DFT results

## La4Ni3O10 (Cmce)
PBE+D3 results
remark: in its own antiferromagnetic order
net magnetic moment μ: 0.00 Bohr magnetons per atom

## mullite-type Ga$_4$Bi$_2$O$_9$
SCAN results
bulk modulus B$_0$: 103 GPa
expt.: bulk modulus = 102 GPa (synchrotron powder XRD in diamond anvil cell)

## Cu$_2$PbO$_2$ (No. 15)
DFT (r2SCAN) results
enthalpy of formation: -0.79 eV per atom

## rock-salt vanadium(II) oxide
DFT (LDA) results
remark: in its own antiferromagnetic order
net magnetic moment μ: 0.00 Bohr magnetons per atom